First-principles data

| Formula | Space group | Case | Functional | Remark | Result | measured |
|---|---|---|---|---|---|---|
| full-Heusler GaMnCo$_{2}$ | - | - | AM05 | - | calculated band gap 0.00 eV | band gap = 0 eV (a metal, no gap) |
| Mn$_{4}$WTi | F-43m | - | MACE-MPA-0 (machine-learned potential) | - | bulk modulus 202 GPa | - |
| PtSn$_{2}$TiS$_{8}$ | Cm | - | r2SCAN+rVV10 | - | formation energy -0.79 eV/atom | - |
| WSe$_{2}$ (tungsten(IV) selenide) | P-6m2 | pressurized to 8 GPa | GFN1-xTB (tight binding) | - | calculated smallest direct gap 1.601 eV | WSe2 (2H, P63/mmc) at ambient pressure: smallest direct gap = 1.71 eV (77 K, A exciton transition energy, exciton binding not added) |
| N$_{3}$Br (bromine azide) | Cmc2$_{1}$ | pressurized to 4 GPa | r2SCAN+D3(BJ) | - | volume 14.7 Å³/atom | - |
| CaPdSi2Ge | I4mm | - | SevenNet-0 (machine-learned potential) | - | elastic constant C44 5.01 GPa; Poisson's ratio (Hill average) 0.449; longitudinal speed of sound in a polycrystal 4.197 km/s; transverse speed of sound in a polycrystal 1.281 km/s; elastic Debye temperature 162.9 K | - |
| HgLi$_{2}$GeS$_{2}$Se$_{2}$ | Fmm2 | - | HSE | - | formation energy -0.79 eV/atom | - |
| FeCo$_{3}$ | Pmmn | - | SevenNet-l3i5 (machine-learned potential) | - | formation energy -0.08 eV/atom | - |
| PbSnO3 | R-3 | at 10 GPa | vdW-DF2 | doubtful: it relaxed to a cell whose proportions differ from the given one's by over 8% | hole mass (harmonic mean over directions) 1.571 m_e | - |
| Pd$_{3}$Pt$_{3}$Sc$_{2}$ | Pmmm | - | WC | - | calculated band gap 0.00 eV | - |
| Cd2SeTe | P3m1 | +2% biaxial strain in the (11-20) plane | bond-order (force field) | - | energy relative to the unstrained cell 5.221 meV/atom; mean in-plane stress, positive in tension 1.374 GPa | - |
| Sn4SSeTe2 | #12 | - | r²SCAN | - | lattice constant a 14.35 Å; lattice constant b 4.351 Å; lattice constant c 7.530 Å; density 6.036 g/cm³; mean distance to the nearest neighbour 3.012 Å; β of the conventional cell 100.1 ° | - |